Simulation summary

| Compound | Space group | System | Method | Result | experimental value |
|---|---|---|---|---|---|
| C54-titanium disilicide | - | +2.4% uniaxial strain along [010], other dimensions held | PBE | average nearest-neighbour interatomic distance 2.546 Å; distance from silicon to the closest atom in its first coordination shell 2.538 Å; maximum distance from Si to its first-shell neighbors 2.852 Å | - |
| HfSi4C5 | R3m | - | PBE | ρ 5.151 g cm⁻³; average nearest-neighbour interatomic distance 1.913 Å; cell length a 3.141 Å; c-axis length 39.71 Å; average Hf-site bond length (4 nearest neighbors) 2.253 Å | - |
| α-silicon nitride | P31c | -0.5% biaxial strain in the (0001) plane | PBEsol | hole effective mass (harmonic mean over directions) 1.418 m_0 | - |
| BiRuFe₂O₆ | R3 | - | PBEsol | formation energy per atom -1.18 eV atom⁻¹ | - |
| Mg2CdZnO4 | P3m1 | +2% biaxial strain in the (11-20) plane | PET-OMat-S (machine-learned potential) | lowest optical phonon frequency at Γ (imaginary shown as negative) 59.11 cm⁻¹ | - |
| ZrFe₆Ge₆ | P6/mmm | +2.4% biaxial strain in the (11-20) plane | LDA | DOS within ~0.4 eV of EF 0.933 states/eV per atom; spin polarisation near the Fermi level -24.71 %; maximum spin magnetic moment on a single atom 1.965 μ_B | unstrained ZrFe6Ge6 (P6/mmm): ordered moment 1.96 μB (for Fe, 2 K, powder neutron diffraction) |
| trigonal Se | P3221 | -3.6% biaxial strain in the (0001) plane | LDA | atomic volume 21.7 Å³/atom | unstrained Se (P3121): volume 26.10 Å³/atom (diffraction) |
| nickel germanide | Pm-3m | - | PBEsol | calculated bandgap 0.00 eV | - |